{"formula": "LiHgP", "sg": "F-43m", "case": "+1% biaxial strain in the (111) plane", "xc": "PET-MAD-S 1.6+D3(BJ) (machine-learned potential)", "mean atomic volume [A^3/atom]": 19}
{"formula": "CdZn5S4Se2", "sg": "P3m1", "case": "+0.8% uniaxial strain along [1-100]", "xc": "DFT-PBE", "mean atomic volume [A^3/atom]": 22}
{"formula": "WCr2Si6", "sg": "C222", "xc": "DFT-PBEsol", "mean atomic volume [A^3/atom]": 12}
{"formula": "Cd3SSe2", "sg": "R3", "case": "+2% biaxial strain in the (0001) plane", "xc": "Stillinger-Weber (force field)", "mean atomic volume [A^3/atom]": 27}
{"formula": "Th2BiN2", "sg": "I4/mmm", "lab value": "volume = 22.62 Å³/atom (diffraction)", "xc": "PET-OMat-S (machine-learned potential)", "mean atomic volume [A^3/atom]": 24}
{"formula": "HgCdSTe", "sg": "R3m", "case": "at 2 GPa", "xc": "Stillinger-Weber (force field)", "mean atomic volume [A^3/atom]": 28}
{"formula": "wurtzite aluminum arsenide", "case": "+2% biaxial strain in the (0001) plane", "lab value": "unstrained AlAs (F-43m): volume = 22.67 Å³/atom (diffraction)", "xc": "GFN1-xTB (tight binding)", "mean atomic volume [A^3/atom]": 22}
{"formula": "Al3As2PO12", "sg": "C2", "xc": "SevenNet-l3i5 (machine-learned potential)", "mean atomic volume [A^3/atom]": 14}
{"formula": "HZO (HfZrO4)", "sg": "Cmmm", "xc": "DFT-PBE", "mean atomic volume [A^3/atom]": 13}
{"formula": "bcc lithium", "lab value": "volume = 21.61 Å³/atom (293 K, diffraction)", "xc": "RPBE", "mean atomic volume [A^3/atom]": 21}
{"formula": "AlIn", "sg": "P4/mmm", "xc": "DFT-PBE", "mean atomic volume [A^3/atom]": 22}
{"formula": "TiP-type zirconium monoarsenide", "lab value": "volume = 20.16 Å³/atom (diffraction)", "xc": "PET-OMat-S (machine-learned potential)", "mean atomic volume [A^3/atom]": 21}
{"formula": "HfZr2NbO8", "sg": "P-4m2", "xc": "DFT-PBEsol", "mean atomic volume [A^3/atom]": 11}
{"formula": "W2MoN3", "sg": "Amm2", "case": "-1.5% biaxial strain in the (010) plane", "xc": "BLYP", "mean atomic volume [A^3/atom]": 11}
{"formula": "Ba3SnTi2O9", "sg": "P4/mmm", "case": "at 16 GPa", "xc": "DFT-PBE", "mean atomic volume [A^3/atom]": 12}
{"formula": "MnHI", "sg": "P6_3/mmc", "xc": "DFT-PBE", "mean atomic volume [A^3/atom]": 26}
{"formula": "GeIn2S2Te2", "sg": "R3m", "case": "at 1.5 GPa", "xc": "DFT (LDA)", "mean atomic volume [A^3/atom]": 24}
{"formula": "ScAlN2", "sg": "P3m1", "xc": "PET-OMat-S+D3(BJ) (machine-learned potential)", "mean atomic volume [A^3/atom]": 12}
{"formula": "InAl3", "sg": "P-6m2", "xc": "PET-MAD-S 1.6 (machine-learned potential)", "mean atomic volume [A^3/atom]": 18}
{"formula": "wurtzite AlN", "sg": "P63mc", "case": "+0.5% biaxial strain in the (0001) plane", "lab value": "unstrained AlN (P63mc): volume = 10.43 Å³/atom (diffraction)", "xc": "DFT-PBE", "mean atomic volume [A^3/atom]": 11}
{"formula": "beta-BiI", "sg": "C2/m", "lab value": "volume = 39.78 Å³/atom (diffraction)", "xc": "PET-MAD-S 1.6+D3(BJ) (machine-learned potential)", "mean atomic volume [A^3/atom]": 41}
{"formula": "KAl4O6I", "sg": "P6/mmm", "xc": "DFT-PBEsol", "mean atomic volume [A^3/atom]": 20}
{"formula": "Tb2Co14Al3", "sg": "R-3m", "xc": "DFT-PBE", "mean atomic volume [A^3/atom]": 13}
{"formula": "Si2GeN4", "sg": "P1", "xc": "DFT (r2SCAN)", "mean atomic volume [A^3/atom]": 11}
{"formula": "TaNbCo6", "sg": "P-6m2", "xc": "PET-OMat-S (machine-learned potential)", "mean atomic volume [A^3/atom]": 12}
{"formula": "rock-salt ScN", "sg": "Fm-3m", "lab value": "volume = 11.39 Å³/atom (diffraction)", "xc": "RPBE+SOC", "mean atomic volume [A^3/atom]": 12}
{"formula": "WSiC2", "sg": "P3m1", "case": "P3m1 order with 12% unlike pairs", "xc": "SevenNet-l3i5 (machine-learned potential)", "mean atomic volume [A^3/atom]": 12}
{"formula": "Co4GeSi3", "sg": "R3", "case": "+1% uniaxial strain along [0001]", "xc": "MACE-MPA-0 (machine-learned potential)", "mean atomic volume [A^3/atom]": 11}
{"formula": "Mg6Zn2CN", "sg": "P4/mmm", "case": "+1.6% biaxial strain in the (100) plane", "xc": "PET-OMat-S (machine-learned potential)", "mean atomic volume [A^3/atom]": 17}
{"formula": "LiAg3Cl4", "sg": "P-43m", "xc": "GFN1-xTB (tight binding)", "mean atomic volume [A^3/atom]": 25}
{"formula": "RuMn3O8", "sg": "Pm", "xc": "DFT-PBE", "remark": "not the ground state; doubtful", "mean atomic volume [A^3/atom]": 11}
{"formula": "gray As", "sg": "R-3m", "lab value": "volume = 21.52 Å³/atom (299 K, diffraction)", "xc": "r²SCAN+rVV10", "mean atomic volume [A^3/atom]": 22}